DFT results

At the r²SCAN+rVV10 level, HfS₃ in Cmcm, No. 63 shows a dω/dP of the highest-frequency phonon of -1.2 cm-1/GPa, a −d ln ω_max/d ln V of -0.08, a lowest Grüneisen parameter among modes from 50 cm-1 upward of -0.5 and a B_0 of 36 GPa. According to DFT-r2SCAN, HfAu₂ in I4/mmm, No. 139 has a dω/dP of the highest-frequency phonon of 2.1 cm-1/GPa, a −d ln ω_max/d ln V of 2.40, a lowest Grüneisen parameter among modes from 50 cm-1 upward of 2.1 and a B_0 of 168 GPa. According to DFT-r2SCAN, NdPd₂Si₂ in I4/mmm, No. 139 has a dω/dP of the highest-frequency phonon of 7.9 cm-1/GPa, a −d ln ω_max/d ln V of 2.66, a lowest Grüneisen parameter among modes from 50 cm-1 upward of 1.63 and a B_0 of 134 GPa. At the DFT-r2SCAN level, Ca₄ZnO₅ in I4, No. 79 shows a dω/dP of the highest-frequency phonon of 3.7 cm-1/GPa, a −d ln ω_max/d ln V of 0.95, a lowest Grüneisen parameter among modes from 50 cm-1 upward of -1.2 and a B_0 of 116 GPa. According to DFT-r2SCAN, ZrTiN in Pmmn has a dω/dP of the highest-frequency phonon of 4.9 cm-1/GPa, a −d ln ω_max/d ln V of 1.23, a lowest Grüneisen parameter among modes from 50 cm-1 upward of 0.48 and a B_0 of 157 GPa. According to DFT-r2SCAN, Gd₃AlC in Pm-3m, No. 221 (remark: In frozen waves, with the same functional and other k-points, the mode nearest to the one at 255 cm⁻¹ lies at 270, so that frequency is doubtful) has a dω/dP of the highest-frequency phonon of 4.7 cm-1/GPa, a −d ln ω_max/d ln V of 1.38, a lowest Grüneisen parameter among modes from 50 cm-1 upward of -1.0 and a B_0 of 75 GPa. According to DFT-r2SCAN, Ir2P in Fm-3m has a dω/dP of the highest-frequency phonon of 2.9 cm-1/GPa, a −d ln ω_max/d ln V of 2.72, a lowest Grüneisen parameter among modes from 50 cm-1 upward of 2.26 and a B_0 of 301 GPa. As measured, it has a bulk modulus of 306 GPa (cubic anti-fluorite (CaF2-type), 300 K, synchrotron powder XRD in diamond anvil cell). According to r²SCAN+U, FeAl(BO₃)₂ in R-3, No. 148 has a dω/dP of the highest-frequency phonon of 4.0 cm-1/GPa, a −d ln ω_max/d ln V of 0.66, a lowest Grüneisen parameter among modes from 50 cm-1 upward of -0.15 and a B_0 of 205 GPa. At the DFT-r2SCAN level, Sc11Ru4 in Fm-3m shows a dω/dP of the highest-frequency phonon of 3.1 cm-1/GPa, a −d ln ω_max/d ln V of 1.05, a lowest Grüneisen parameter among modes from 50 cm-1 upward of 0.69 and a B_0 of 97 GPa. At the DFT-r2SCAN level, AgGeF₅ in C2/c, No. 15 shows a dω/dP of the highest-frequency phonon of 7.9 cm-1/GPa, a −d ln ω_max/d ln V of 0.41, a lowest Grüneisen parameter among modes from 50 cm-1 upward of 0.01 and a B_0 of 33 GPa. At the DFT-r2SCAN level, Fe2P in P-62m shows a dω/dP of the highest-frequency phonon of 4.2 cm-1/GPa, a −d ln ω_max/d ln V of 2.05, a lowest Grüneisen parameter among modes from 50 cm-1 upward of 1.21 and a B_0 of 224 GPa. When Fe2P (P-62m) is measured, the bulk modulus is 165 GPa (powder). At the r²SCAN+rVV10 level, HgIn₄P₄S in R3m, No. 160 shows a dω/dP of the highest-frequency phonon of 6.0 cm-1/GPa, a −d ln ω_max/d ln V of 1.20, a lowest Grüneisen parameter among modes from 50 cm-1 upward of -1.6 and a B_0 of 69 GPa. At the DFT-r2SCAN level, Ta₂Mo₂C₃ in C2/m, No. 12 shows a dω/dP of the highest-frequency phonon of 3.2 cm-1/GPa, a −d ln ω_max/d ln V of 1.08, a lowest Grüneisen parameter among modes from 50 cm-1 upward of -0.5 and a B_0 of 237 GPa. According to r²SCAN+rVV10, chalcopyrite ZnSnSb₂ has a dω/dP of the highest-frequency phonon of 7.3 cm-1/GPa, a −d ln ω_max/d ln V of 1.79, a lowest Grüneisen parameter among modes from 50 cm-1 upward of -0.4 and a B_0 of 50 GPa. As measured, it has a bulk modulus of 52.6 GPa (polycrystal, from pulse-echo speeds of sound extrapolated to zero porosity). At the DFT-r2SCAN level, cubic SiP₂ shows a dω/dP of the highest-frequency phonon of 3.1 cm-1/GPa, a −d ln ω_max/d ln V of 0.76, a lowest Grüneisen parameter among modes from 50 cm-1 upward of 0.51 and a B_0 of 120 GPa. As measured, SiP2 (phase not stated) has a bulk modulus of 128.4 GPa (298 K). According to r²SCAN+rVV10, Ag₂HgGeSe₂S₂ in Fmm2, No. 42 has a dω/dP of the highest-frequency phonon of 7.6 cm-1/GPa, a −d ln ω_max/d ln V of 1.27, a lowest Grüneisen parameter among modes from 50 cm-1 upward of 0.0 and a B_0 of 59 GPa. According to DFT-r2SCAN, DyAgSn in P6₃mc, No. 186 has a dω/dP of the highest-frequency phonon of 4.1 cm-1/GPa, a −d ln ω_max/d ln V of 1.90, a lowest Grüneisen parameter among modes from 50 cm-1 upward of 1.4 and a B_0 of 78 GPa. According to DFT-r2SCAN, AuAl in Pnma has a dω/dP of the highest-frequency phonon of 4.2 cm-1/GPa, a −d ln ω_max/d ln V of 1.52, a lowest Grüneisen parameter among modes from 50 cm-1 upward of 0.4 and a B_0 of 119 GPa. At the r²SCAN+U+rVV10 level, VOCl in Pmmn, No. 59 shows a dω/dP of the highest-frequency phonon of 7.9 cm-1/GPa, a −d ln ω_max/d ln V of 0.40, a lowest Grüneisen parameter among modes from 50 cm-1 upward of -0.4 and a B_0 of 31 GPa. According to DFT-r2SCAN, columbite-type ZnV₂O₆ has a dω/dP of the highest-frequency phonon of 3.2 cm-1/GPa, a −d ln ω_max/d ln V of 0.54, a lowest Grüneisen parameter among modes from 50 cm-1 upward of 0.16 and a B_0 of 159 GPa. Experiment gives ZnV2O6 (monoclinic ambient phase, C2/m) a bulk modulus of 129 GPa (300 K, high-pressure synchrotron powder XRD). At the DFT-r2SCAN level, ScPtAl in Pnma shows a dω/dP of the highest-frequency phonon of 4.5 cm-1/GPa, a −d ln ω_max/d ln V of 1.74, a lowest Grüneisen parameter among modes from 50 cm-1 upward of 0.0 and a B_0 of 133 GPa. At the DFT-r2SCAN level, SrAgP in P6₃/mmc, No. 194 shows a dω/dP of the highest-frequency phonon of 8.3 cm-1/GPa, a −d ln ω_max/d ln V of 2.03, a lowest Grüneisen parameter among modes from 50 cm-1 upward of -0.4 and a B_0 of 59 GPa. According to DFT-r2SCAN, L12 ScPd3 in Pm-3m has a dω/dP of the highest-frequency phonon of 3.6 cm-1/GPa, a −d ln ω_max/d ln V of 2.79, a lowest Grüneisen parameter among modes from 50 cm-1 upward of 2.4 and a B_0 of 159 GPa. According to DFT-r2SCAN, KH₂PO₃S in Cm, No. 8 has a dω/dP of the highest-frequency phonon of -73.0 cm-1/GPa, a −d ln ω_max/d ln V of -0.67, a lowest Grüneisen parameter among modes from 50 cm-1 upward of -0.89 and a B_0 of 25 GPa. According to DFT-r2SCAN, CeMg₃ in Fm-3m, No. 225 has a dω/dP of the highest-frequency phonon of 7.7 cm-1/GPa, a −d ln ω_max/d ln V of 1.21, a lowest Grüneisen parameter among modes from 50 cm-1 upward of 1.21 and a B_0 of 37 GPa. According to DFT-r2SCAN, Ni₃AuSi₆ in R-3m, No. 166 has a dω/dP of the highest-frequency phonon of 3.8 cm-1/GPa, a −d ln ω_max/d ln V of 1.52, a lowest Grüneisen parameter among modes from 50 cm-1 upward of 1.52 and a B_0 of 165 GPa. At the DFT-r2SCAN level, V₃Ga₂N in P4₁32, No. 213 shows a dω/dP of the highest-frequency phonon of 5.1 cm-1/GPa, a −d ln ω_max/d ln V of 1.78, a lowest Grüneisen parameter among modes from 50 cm-1 upward of 1.2 and a B_0 of 214 GPa. According to DFT-r2SCAN, anatase TiO2 in I41/amd has a dω/dP of the highest-frequency phonon of 3.9 cm-1/GPa, a −d ln ω_max/d ln V of 1.18, a lowest Grüneisen parameter among modes from 50 cm-1 upward of -1.08 and a B_0 of 190 GPa. In experiments on TiO2 (I41/amd), the bulk modulus is 179 GPa (anatase, K' refined as 4.5, high-pressure X-ray diffraction). At the DFT-r2SCAN level, Ba₃(BO₃)P in P6₃/mmc, No. 194 shows a dω/dP of the highest-frequency phonon of 7.0 cm-1/GPa, a −d ln ω_max/d ln V of 0.27, a lowest Grüneisen parameter among modes from 50 cm-1 upward of -0.05 and a B_0 of 46 GPa. At the DFT-r2SCAN level, Gd₂CuO₄ in I4/mmm, No. 139 shows a dω/dP of the highest-frequency phonon of 6.4 cm-1/GPa, a −d ln ω_max/d ln V of 1.77, a lowest Grüneisen parameter among modes from 50 cm-1 upward of 0.99 and a B_0 of 153 GPa. At the DFT-r2SCAN level, Ca₃GeN₃ in R-3, No. 148 shows a dω/dP of the highest-frequency phonon of 7.8 cm-1/GPa, a −d ln ω_max/d ln V of 0.98, a lowest Grüneisen parameter among modes from 50 cm-1 upward of 0.27 and a B_0 of 82 GPa. According to DFT-r2SCAN, BaPd₂P₂ in P4/mmm, No. 123 has a dω/dP of the highest-frequency phonon of -1.3 cm-1/GPa, a −d ln ω_max/d ln V of -0.24, a lowest Grüneisen parameter among modes from 50 cm-1 upward of -0.24 and a B_0 of 66 GPa.